First-principles data

Formula  Symmetry  Case  Method  Remark  Result  experiment
Pb2TiSnO6  P4/mmm  -  r²SCAN  -  unit-cell parameter a 4.021 Å; c 7.995 Å; volumetric mass density 8.696 g/cm³; mean NN distance 2.140 Å  -
Hf3Mo4N7  C2/m  -  MACE-MPA-0 (machine-learned potential)  -  average volume per atom 11.2 Å3/atom  -
Cu3AsS3Se  Aem2  -  r²SCAN  -  volumetric mass density 4.844 g/cm³; mean NN distance 2.278 Å; unit-cell parameter a 7.575 Å; unit-cell edge length b 7.505 Å; c 10.63 Å  -
Cu4AlInS6  Cm  uniaxially strained by +2% along [001]  HSE  -  calculated band gap Eg 0.00 eV  -
Ba2SrRuS6  R-3  -  GGA-PBEsol  -  average volume per atom 24.9 Å3/atom  -
Fr5BrClI3  P1  Cm ordering, 37% unlike pairs  PET-MAD-S 1.6 (machine-learned potential)  -  average volume per atom 55.2 Å3/atom  -
Ba2PbTiO6  Fm-3m  ε_biax = +3% in the (001) plane, all other strains zero  GLLB-SC  doubtful  hole eff. mass (directional harmonic avg.) 1.518 m_0  -
C3H7PO2  P-1  under 1 GPa  HSE06+D3  -  average volume per atom 9.7 Å3/atom  -
PbB2Se4  I422  -  RPA@r2SCAN  doubtful: it includes the strain energy of another functional's geometry  heat of formation -0.33 eV atom⁻¹  -
NbHfPt2Te8  C2/m  -  r2SCAN+rVV10  -  average volume per atom 27.5 Å3/atom  -
Mn3Al2Ge  Cmmm  -  rVV10  -  average DOS within approximately ±0.2 eV of the Fermi level 0.560 states/eV per atom; spin polarization around the Fermi energy -39.76 %; largest atomic spin magnetic moment 2.235 μ_B; MAE (positive for easy axis) -0.096 meV per atom; magneto-crystalline anisotropy energy (MAE) per volume (positive values favour an easy axis) -1.159 MJ/m³; orbital magnetic moment of the most magnetic element 0.022 μ_B  -
L12-ordered CoPt3  -  biaxially strained by +2% in the (110) plane  MEAM (force field)  -  average volume per atom 14.6 Å3/atom  unstrained CoPt3 (Pm-3m): volume 14.06 Å³/atom (diffraction)
In2WBr6  Fm-3m  -  GGA-PBEsol  -  heat of formation -0.63 eV atom⁻¹  -
ZnHg2S2Se  Cmc21  -  r²SCAN  -  me* 0.05 m_0  -
Sr4In4AsP3  Pm  -  PET-OMAD-S (machine-learned potential)  -  average volume per atom 27.3 Å3/atom  -
MgCd3Se3Te  Pmm2  -1% biaxial strain in the (001) plane  r²SCAN  doubtful: the average over energy may be far from the value at the Fermi level itself, and can even change the other way  average DOS within approximately ±0.2 eV of the Fermi level 0.091 states/eV per atom  -
Ti3Ge  Pm-3n  -  r²SCAN  -  power reflection coefficient at 589 nm 59.45 %; real part of the complex refractive index at 589 nm 2.362; real part of the complex refractive index at 193 nm 2.222; extinction coefficient at 193 nm 2.368  -
ZrAgGe  I4/mmm  -  GGA-PBEsol  -  heat of formation -0.56 eV atom⁻¹  -
C8H20AuF6N4P  C2/m  -  HSE06+BSE  -  ground-state direct-exciton binding energy 1.502 eV; spectral position of the lowest-energy bright exciton 3.333 eV; index of refraction n at a wavelength of 589 nm accounting for electron-hole attraction 1.683  -
ScBi3Sb2Te9  P3m1  -  HSE06+D3  -  unit-cell parameter a 4.296 Å; c 30.98 Å; volumetric mass density 6.921 g/cm³; mean NN distance 3.016 Å  -
Ti10B5CSi4  Pm  uniaxially strained by +1% along [100], zero transverse strain  GGA-PBEsol  -  average DOS within approximately ±0.4 eV of the Fermi level 0.491 states/eV per atom; strain energy per atom 0.834 meV per atom; axial stress under uniaxial loading (tensile positive) 2.278 GPa  -
URuSb2  P4/nmm  -  PBEsol+SOC  doubtful  magnetization M 0.13 μ_B/atom  -
SrMnIn3  Pm-3m  uniaxially strained by +2% along [001]  N12-SX  -  magnetization M 0.00 μ_B/atom  -
Ba3Zn2Sn2Pb2  Cm  -  HSE  -  calculated band gap Eg 0.00 eV  -